Calculated properties

Task: estimate the G0W0 with the Wannier-Mott model (from r²SCAN) result for Sr<sub>5</sub>As<sub>3</sub>H in P6<sub>3</sub>/mcm, hexagonal.
Answer: G0W0-BSE energy of the first direct exciton 1.68 eV

Task: estimate the HSE06 result for SrV<sub>8</sub>O<sub>20</sub> in P2, monoclinic.
Answer: volume per atom 15.0 A^3/atom

Q: What does PBE give for TiCu in Pmma, orthorhombic?
A: The ΔE<sub>f</sub> is -0.08 eV per atom.
In the lab, TiCu (P4/nmm) shows a formation enthalpy of -0.0995 eV/atom (powder, high-temperature calorimetry).

Q: What does r²SCAN give for LiLa<sub>2</sub>VO<sub>6</sub> in R-3, rhombohedral?
A: The volume per atom is 11.6 A^3/atom.

Task: estimate the r²SCAN result for Na<sub>2</sub>SrCuF<sub>7</sub> in Cmmm, orthorhombic.
Answer: magnetization M 0.00 μ_B/atom

Q: What does r²SCAN give for YNbO<sub>4</sub> in I4<sub>1</sub>/amd, tetragonal?
A: The calculated min. direct gap is 4.61 eV.
In experiments on YNbO4 (C2/c), the band gap is 4.1 eV.

Q: What does PBE give for La2IrI2 in No. 166?
A: The ΔE<sub>f</sub> is -1.18 eV per atom.

Q: What does HSE06 give for LiMg<sub>3</sub>Pt<sub>2</sub>As in Cmme, orthorhombic?
A: The calculated VBM–CBM gap is 0.00 eV.

Q: What does r²SCAN+U give for Y<sub>2</sub>FeO<sub>5</sub> in C2, monoclinic?
A: The ΔE<sub>f</sub> is -2.99 eV per atom.

Q: What does PBE give for TlAg3Se2 in P-3m1?
A: The volume per atom is 30.5 A^3/atom.

Q: What does HSE06 give for LuAlO<sub>3</sub> in Pnma, orthorhombic?
A: The calculated min. direct gap is 7.76 eV.

Q: What does r²SCAN+D4 give for PClF<sub>2</sub> in Pnma, orthorhombic?
A: The ΔE<sub>f</sub> is -1.92 eV per atom.

Q: What does r²SCAN give for SrBiCo<sub>2</sub>O<sub>6</sub> in C2, monoclinic?
A: The magnetization M is 0.00 μ_B/atom.

Task: estimate the PBE result for A15 Ta<sub>3</sub>Sn.
Answer: ΔE<sub>f</sub> -0.04 eV per atom

Q: What does r²SCAN+rVV10 give for SrHfP2 in R-3m?
A: The magnetization M is 0.00 μ_B/atom.

Q: What does r²SCAN give for KNaAg<sub>2</sub>O<sub>4</sub> in Pmmn, orthorhombic?
A: The volume per atom is 16.3 A^3/atom.

Q: What does HSE06 give for HfNBr in Pmmn?
A: The ΔE<sub>f</sub> is -1.82 eV per atom.

Task: estimate the r²SCAN result for CaLu<sub>2</sub>O<sub>4</sub> in Pnma, orthorhombic.
Answer: crystallographic density D<sub>x</sub> 8.20 g/cm3, formation energy ΔE<sub>cp</sub> relative to the most competing phases 32 meV per atom and E<sub>coh</sub> 6.80 eV per atom
As measured, it has a density of 8.09 g/cm³ (CaFe2O4 type, single crystal, X-ray diffraction).

Task: estimate the r²SCAN+rVV10 result for Ba<sub>2</sub>La<sub>6</sub>O<sub>11</sub> in R-3m, rhombohedral.
Answer: crystallographic density D<sub>x</sub> 6.50 g/cm3, formation energy ΔE<sub>cp</sub> relative to the most competing phases 11 meV per atom and E<sub>coh</sub> 6.76 eV per atom

Task: estimate the r²SCAN result for TaCuAl in Cmcm.
Answer: ΔE<sub>f</sub> -0.33 eV per atom

Task: estimate the HSE06 result for antifluorite K2O in Fm-3m.
Answer: calculated VBM–CBM gap 3.09 eV

Q: What does r²SCAN give for W<sub>2</sub>FeNiSi<sub>2</sub> in Cmcm, orthorhombic?
A: The volume per atom is 12.2 A^3/atom.

Q: What does r²SCAN give for EuLu<sub>2</sub>ZnAl<sub>2</sub> in I4/mmm, tetragonal?
A: The crystallographic density D<sub>x</sub> is 7.50 g/cm3, the formation energy ΔE<sub>cp</sub> relative to the most competing phases is 36 meV per atom, the E<sub>coh</sub> is 3.61 eV per atom and the density of states at the Fermi level is 0.59 per eV per atom.

Task: estimate the r²SCAN result for KCaCu<sub>2</sub>P<sub>2</sub> in P6<sub>3</sub>/mmc, hexagonal.
Answer: crystallographic density D<sub>x</sub> 3.62 g/cm3, formation energy ΔE<sub>cp</sub> relative to the most competing phases 5 meV per atom, E<sub>coh</sub> 3.62 eV per atom and density of states at the Fermi level 0.19 per eV per atom

Q: What does r²SCAN give for HfFeNi<sub>2</sub>B<sub>2</sub> in Cmmm, orthorhombic?
A: The crystallographic density D<sub>x</sub> is 10.05 g/cm3, the formation energy ΔE<sub>cp</sub> relative to the most competing phases is 147 meV per atom, the E<sub>coh</sub> is 5.90 eV per atom and the density of states at the Fermi level is 0.43 per eV per atom.

Task: estimate the r²SCAN result for Cs<sub>2</sub>Li<sub>3</sub>CrTe<sub>4</sub> in Ibam, orthorhombic.
Answer: volume per atom 33.1 A^3/atom

Task: estimate the r²SCAN result for NaLiOs<sub>2</sub>O<sub>6</sub> in Pc, monoclinic.
Answer: magnetization M 0.00 μ_B/atom

Q: What does r²SCAN+U give for NiFe<sub>3</sub>F<sub>8</sub> in P-3m1, trigonal?
A: The volume per atom is 11.8 A^3/atom.

Task: estimate the r²SCAN result for ZrSnO4 in P2/c.
Answer: crystallographic density D<sub>x</sub> 6.21 g/cm3, formation energy ΔE<sub>cp</sub> relative to the most competing phases 40 meV per atom and E<sub>coh</sub> 6.15 eV per atom

Q: What does DD-r²SCANH with spin-orbit coupling give for LuI3 in R-3?
A: The smallest vertical gap relative to the band gap E<sub>g</sub>, both from DD-r2SCANH is 0.37 eV.

Q: What does PBE give for TmNiSi<sub>2</sub> in Cmcm, orthorhombic?
A: The crystallographic density D<sub>x</sub> is 7.40 g/cm3, the formation energy ΔE<sub>cp</sub> relative to the most competing phases is -32 meV per atom and the density of states at the Fermi level is 0.36 per eV per atom.

Q: What does PBE give for NiV<sub>2</sub>S<sub>4</sub> in C2/m, monoclinic?
A: The shear modulus is 58 GPa and the elastic modulus is 146 GPa.